Computed values

As measured, Ag2HgI4 (I-4) has a band gap of 2.45 eV (nanostructure, diffuse reflectance).
Q: What does r²SCAN+D4 give for Ag2HgI4 [No. 111]?
A: The calculated energy gap is 1.42 eV.